Computed values

[r2SCAN meta-GGA] NaSi6 (space group Cmcm): D(E) averaged from about 0.4 eV below to about 0.4 eV above E_F = 0.230 states/eV per atom
[SOGGA] lead sulfide (PbS) (space group P6_3/mmc): mean atomic volume = 25.6 Å3/atom [measured: PbS (Fm-3m): volume 25.91 Å³/atom (150 K, diffraction)]
[r2SCAN meta-GGA] Cd8TeSe4S3 (space group P3m1): calculated E_gap = 1.17 eV
[r2SCAN meta-GGA] FeSb4 (space group C2221), neutral Fe interstitial, 30-atom cell, Fe-rich: formation energy = 1.98 eV
[r2SCAN meta-GGA] TaPdCu4 (space group F-43m), V substituting for Ta, 1 in 4: spin polarization near E_F = 7.39 %, M_tot per cell = 2.335 μ_B, largest local spin magnetic moment μ_spin = 2.293 μ_B
[r2SCAN meta-GGA] Pt5Cu4 (space group P1), neutral Pt vacancy (site 5 of 5), 36-atom cell, Pt-rich: formation energy = 1.45 eV
[r2SCAN meta-GGA] CdHgSeTe (space group Pmc21), (110) surface, 7.7 Å film: EA = 4.18 eV
[B3PW91] SnGeSSe3 (space group P3m1), neutral point defect V_{Se} (site 1 of 6), 36-atom supercell (remark: doubtful): calculated maximum bandgap in the neighbourhood of the Fermi energy = 1.025 eV, calculated E_gap (HOMO-LUMO) = 1.025 eV